We ran rVV10 on LiRhF₄ in Cmmm and found that its θD from elastic constants is 357.4 K.

We ran SOGGA on plutonium trichloride in P6₃/m (+4.5% biaxial strain in (0001), no Poisson relaxation) and found that its net magnetic moment μ is 1.2 μ_B/atom.

When Ge₂C₃ in C2/m (same cell size and shape as Si₂C₃) is calculated with GW (G₀W₀@r²SCAN), the calculated Eg^dir is 1.406 eV.

When CsCl-type CoSi in Pm-3m (-2.25% biaxial strain in the (001) plane, other dimensions held) is calculated with PBEsol (remark: without LO-TO splitting), the maximum zone-center phonon frequency (no LO-TO splitting) is 321 cm⁻¹. Experiment gives unstrained CoSi (P213) a highest zone-centre phonon of 420 cm⁻¹ (single crystal, infrared reflectivity).

We ran PET-MAD-S 1.6 (machine-learned potential) on TaW₂MoP₄ in Amm2 and found that its heat of formation is -0.6 eV atom⁻¹.

We ran r2SCAN on In₅GaS₈ in I4̄ (-1% uniaxial deformation along [110]) and found that its minimum optical phonon frequency ω_min at the Γ point (imaginary modes negative) is 23.82 cm⁻¹.

When Zn₃MoN₄ in I4̄2m is calculated with PBEsol, the second-order elastic constant C33 is 210.9 GPa, the second-order elastic constant C44 is 78.76 GPa, the Poisson's ratio (Voigt–Reuss–Hill average) is 0.333, the longitudinal wave speed cL in a polycrystal is 6.307 km s⁻¹, the transverse acoustic velocity vT in polycrystalline form is 3.159 km s⁻¹ and the θD from elastic constants is 462.1 K.

When ZrRuRhGa in F4̄3m (sheared by +3.38% between the [110] and [001] axes) is calculated with HSEsol, the average DOS within approximately ±0.2 eV of the Fermi level is 0.037 states/eV per atom, the strain energy is 6.488 meV atom⁻¹ and the τ_shear is 4.110 GPa.